{"formula": "hexagonal WC", "case": "biaxially strained by +1.5% in the (11-20) plane", "xc": "HSE", "theoretical band gap [eV]": 0.00, "measured": "unstrained WC (P-6m2): band gap = 0 eV (a metal, no gap)"}
{"formula": "Li₄BrCl₃", "sg": "Amm2", "xc": "PBEsol+D3(BJ)+SOC", "theoretical band gap [eV]": 5.11}
{"formula": "Mg₂GeZnO₄", "sg": "Pmm2", "case": "lattice fixed to that of Mg₂SnZnO₄", "xc": "RS-DDH", "theoretical band gap [eV]": 2.71}
{"formula": "Ru₂O₃", "sg": "R-3c", "xc": "HSE", "remark": "doubtful", "theoretical band gap [eV]": 0.63}
{"formula": "zincblende CdS", "xc": "HSE", "theoretical band gap [eV]": 2.09, "measured": "band gap = 2.41 eV (cubic)"}
{"formula": "OsZrSi", "sg": "P-62m", "xc": "HISS", "theoretical band gap [eV]": 0.00, "measured": "OsZrSi (Pnma): band gap = 0 eV (a metal, no gap)"}
{"formula": "Al₃PAs₂", "sg": "P6₃mc", "case": "lattice fixed to that of Ga₃PAs₂", "xc": "HSE", "theoretical band gap [eV]": 2.35}
{"formula": "CaH₂", "sg": "Fm-3m", "xc": "r²SCAN", "theoretical band gap [eV]": 0.57}
{"formula": "Zn₅S₄Te", "sg": "P3m1", "case": "under uniaxial strain of -1% in the [1-100] direction", "xc": "HSE12s", "theoretical band gap [eV]": 1.07}
{"formula": "L12-ordered Pt₃Co", "case": "+3% biaxial strain in (001), no Poisson relaxation", "xc": "HSE", "theoretical band gap [eV]": 0.00}
{"formula": "NiBaO₃", "sg": "P6₃mc", "case": "under uniaxial strain of +2.4% in the [1-100] direction", "xc": "GGA-PBEsol", "theoretical band gap [eV]": 1.08}
{"formula": "Zn₃Cd₂MgS₆", "sg": "Pmm2", "xc": "HSE", "theoretical band gap [eV]": 2.86}
{"formula": "AlGa₂P₃", "sg": "I-4m2", "case": "+1.5% biaxial strain in (001), no Poisson relaxation", "xc": "TM", "theoretical band gap [eV]": 1.49}
{"formula": "GaAlN₂", "sg": "Pmc2₁", "xc": "HSE", "theoretical band gap [eV]": 4.38}
{"formula": "TaMnIrAl", "sg": "F-43m", "case": "-0.75% uniaxial strain along [111]", "xc": "PBEsol+DMFT", "theoretical band gap [eV]": 0.00}
{"formula": "sphalerite ZnSe", "xc": "HSE", "theoretical band gap [eV]": 2.43, "measured": "band gap = 2.7 eV (bulk)"}